When the B1 InSe (001) surface (film thickness 11.6 Å) is calculated with DFT (PBEsol) (remark: doubtful), the vacuum work function is 4.27 eV. When InSe (R3m) is measured, the work function is 4.5 eV ((001) face, XPS secondary-electron cutoff).
When the Rh₃ScY₂ (010) surface in Cmmm, #65 (film thickness 14.1 Å) is calculated with vdW-DF3-opt1, the vacuum work function is 3.63 eV.
When the Ga₄V₂Sc (101) surface in I4/mmm, #139 (film thickness 4.0 Å) is calculated with HLE17, the vacuum work function is 5.15 eV.
When a 2D slab of WNb₃Se₈ in Cm, #8 (2 monolayers) is calculated with HSE06+D3(BJ), the vacuum work function is 5.67 eV.
We ran DFT (LDA) on the (110) surface of MgAu8Al2 in C2/m (7.7 Å film) and found that its vacuum work function is 5.22 eV.
We ran DFT (PBEsol) on the (10-10) surface of TaRuCo in P63/mmc (3.6 Å film) and found that its vacuum work function is 4.24 eV.
We ran DFT (r2SCAN) on the NiRu₂Hf₃ (110) surface in P4/mmm, #123 (film thickness 4.5 Å) and found that its vacuum work function is 4.00 eV.
When the IrTe₅ (010) surface in C2/m, #12 (film thickness 6.1 Å) is calculated with DFT (r2SCAN), the vacuum work function is 4.89 eV.
We ran TM on the Bi₃Sr₄Ba₂O₂ (100) surface in I4/mmm, #139 (film thickness 7.6 Å) and found that its vacuum work function is 2.97 eV.
When a slab model of the (112̄0) surface of Sc₂SiS (slab thickness ca. 7 Å, Miller indices {110} in the underlying cubic lattice, Ga substitution at the outermost Sc positions) is calculated with mTASK, the vacuum work function is 4.15 eV.
We ran DFT (PBEsol) on the (11-20) surface of SrAuAs in P-6m2 (8.8 Å film) and found that its vacuum work function is 3.42 eV.
When the (10-10) surface of Hf3PdNi2Al3 in P-62m (18.0 Å film) is calculated with DFT (PBEsol), the vacuum work function is 4.01 eV.
When the Zr₂Sc₃N₄ (101̄1) surface in R3̄m, #166 (film thickness 11.0 Å) is calculated with DFT (r2SCAN), the vacuum work function is 3.65 eV.
When the (100) surface of PdZrSb2 in P4/nmm (8.5 Å film) is calculated with r²SCAN+SOC, the vacuum work function is 4.45 eV.
We ran DFT (r2SCAN) on the (0001) surface of Mn3Ga4 in R-3m (6.5 Å film) (remark: doubtful) and found that its vacuum work function is 4.79 eV.
We ran HISS on the (11-20) surface of ScHfN in P3m1 (8.0 Å film) and found that its vacuum work function is 3.30 eV.
When the InNiSc₂ (110) surface in P4/mmm, #123 (film thickness 6.7 Å) is calculated with DFT (PBEsol), the vacuum work function is 3.84 eV.
We ran DFT (r2SCAN) on the (111) surface of PuRh3 in Pm-3m (11.4 Å film) and found that its vacuum work function is 3.89 eV.
When the ZnMg₅ (101̄0) surface in R32, #155 (film thickness 9.2 Å) is calculated with DFT (r2SCAN), the vacuum work function is 3.70 eV.
We ran vdW-DF2 on the GaNiZr (101̄0) surface in P6̄2m, #189 (film thickness 11.8 Å) and found that its vacuum work function is 4.13 eV.
We ran hybrid DFT (HSE06) on a (100) film of Y5P4S (about 9 Å thick ({310} on the underlying cubic axes), with In for the outermost Y) (remark: doubtful) and found that its vacuum work function is 4.39 eV.
We ran DFT (PBEsol) on the Rh₂Mg₂Si (100) surface in P4/mbm, #127 (film thickness 6.1 Å) and found that its vacuum work function is 3.84 eV.
When Zr substituting for Bi in a sheet of Bi2Sb2S3Te3 (1 in 4) is calculated with hybrid DFT (HSE06) (remark: doubtful), the vacuum work function is 4.29 eV.
When the Cu₅Pt₆As (001) surface in Immm, #71 (film thickness 5.9 Å) is calculated with BEEF-vdW, the vacuum work function is 5.29 eV.